Computed values

strontium disulfide [No. 140] was studied in HSE06, where its computed energy gap equals 2.35 eV. Experimentally, SrS2 (C2/c) has a band gap of 2.47 eV (nanostructure, diffuse reflectance).